Simulation summary

Compound	Symmetry	Case	Method	Remark	Result	experiment
hexagonal VTaN2 (11-20) surface	P-6m2, #187	thickness t = 7.2 Å	PBEsol	-	E_vac − EF 4.0 eV	-
In4Al2P3As3	Cm	-	PBE	-	cell volume per atom 26 Å³ per atom	-
monoclinic VHf2S3Te3	Cm, #8	-	rev-vdW-DF2	doubtful	theoretical band gap Eg 0.0 eV	-
tetragonal InY3PN3	P4/mmm, #123	-	r2SCAN	-	cell volume per atom 17 Å³ per atom	-
WMoSe4	Pmmn	sheet, 2 layers	HSE06	-	theoretical band gap Eg 1.7 eV	Mo0.5W0.5Se2 (monolayer, P63/mmc): optical gap = 1.57 eV (monolayer, 300 K, photoluminescence)
Al6P2As3Sb	Cm	-	PET-OMat-S+D3(BJ) (machine-learned potential)	-	K0 74 GPa	-
orthorhombic PtSi (001) surface	Pnma, #62	thickness t = 9.0 Å	PBEsol	doubtful: it includes the strain energy of another functional's geometry	surface energy γ 1.7 J/m2	-
orthorhombic SiO2	Fddd, #70	neutral Si vacancy, 36-atom supercell	PBEsol	-	total spin moment ms of the cell 3.999 μ_B; largest local spin magnetic moment μ_spin 0.798 μ_B	-
orthorhombic ZrHf2CN2 (010) surface	Imm2, #44	thickness t = 6.9 Å	PBE	-	density of electronic states g(E) within roughly 0.2 eV on either side of the Fermi level 0.285 states/eV per atom	-
trigonal Mg3P2 (10-11) surface	P-3m1, #164	thickness t = 12.5 Å	PBEsol	-	electron affinity 4.2 eV	-
orthorhombic Si2CGe (100) surface	Pmn21, #31	thickness t = 4.9 Å	PBEsol	-	density of electronic states g(E) within roughly 0.2 eV on either side of the Fermi level 0.395 states/eV per atom	-
tetragonal Ca3BN3 (110) surface	P4/mmm, #123	thickness t = 10.1 Å	revPBE	-	electron affinity 1.2 eV	-
orthorhombic TiW2HfO8	Cmmm, #65	-	PBEsol	-	heat of formation -2.6 eV atom⁻¹	-
orthorhombic SnSi2CGe2 (100) surface	Imm2, #44	thickness t = 5.6 Å	PBEsol	-	E_vac − EF 4.8 eV	-
rhombohedral Sn2SbCl (11-20) surface	R-3m, #166	thickness t = 4.5 Å	WC	-	surface energy γ 0.3 J/m2	-
rhombohedral AlBNSb	R3m, #160	Ge-for-Al substitution, substitution level 1/7	PBE	-	density of electronic states g(E) within roughly 0.4 eV on either side of the Fermi level 0.123 states/eV per atom	-
B3 ZrC	-	neutral O interstitial, C-rich environment, 32 atoms per supercell	SevenNet-l3i5 (machine-learned potential)	-	energy of formation -2.1 eV	-
tetragonal SiGeC2	P-4m2, #115	-	GW (G0W0@PBE)	-	theoretical band gap Eg 2.2 eV	-
tetragonal FeNaAs	P4/nmm, #129	-	PBEsol	-	cell volume per atom 17 Å³ per atom	-
orthorhombic NiFeB2 (010) surface	Amm2, #38	thickness t = 5.8 Å	PBE	-	E_vac − EF 4.7 eV	-
orthorhombic Mn2WB4 (010) surface	Immm, #71	thickness t = 7.7 Å	PET-OMat-S (machine-learned potential)	-	surface energy γ 3.0 J/m2	-
rhombohedral Zn6S4TeSe	R3, #146	Al-for-Zn substitution (next to 3 S and 1 Te), substitution level 1/12	SevenNet-0 (machine-learned potential)	-	ΔE_sub -0.2 eV	-
cubic ZnPtSc2 (110) surface	Fm-3m, #225	thickness t = 9.3 Å	PET-OMAD-S (machine-learned potential)	-	surface energy γ 1.2 J/m2	-
MnP-type IrSi	Pnma, #62	-	PBE	-	density of electronic states g(E) within roughly 0.4 eV on either side of the Fermi level 0.391 states/eV per atom	-